Simulation summary

When Nb5Ir4Rh [P4/mmm] is calculated with r²SCAN, the unit-cell parameter a is 2.860 angstrom and the lattice constant c is 19.30 angstrom. When Ni substituting for Zn (site 2 of 3) in Ba2Zn4AlSn3 [C222] (1 in 12) is calculated with r²SCAN, the unit-cell parameter a is 6.556 angstrom, the lattice parameter b is 6.559 angstrom, the lattice constant c is 11.34 angstrom, the average of the 4 shortest interatomic distances from the doping site is 2.610 angstrom and the relative change in mean atomic volume is -1.117 %. As measured, BaNiO3 (P63/mmc) has a = 5.629, c = 4.811 Å (diffraction). When 2H-BaNiO3 [P63/mmc] is calculated with GGA-PBEsol, the unit-cell parameter a is 5.585 angstrom and the lattice constant c is 4.778 angstrom. We ran GGA-PBEsol on Eu_{Sr} in Sr2RhPt3Si4 [P-4m2, tetragonal] (1/8 substitution) and found that its unit-cell parameter a is 4.174 angstrom, its lattice constant c is 10.10 angstrom, its average of the 16 shortest interatomic distances from the doping site is 3.223 angstrom and its relative change in mean atomic volume is -0.454 %.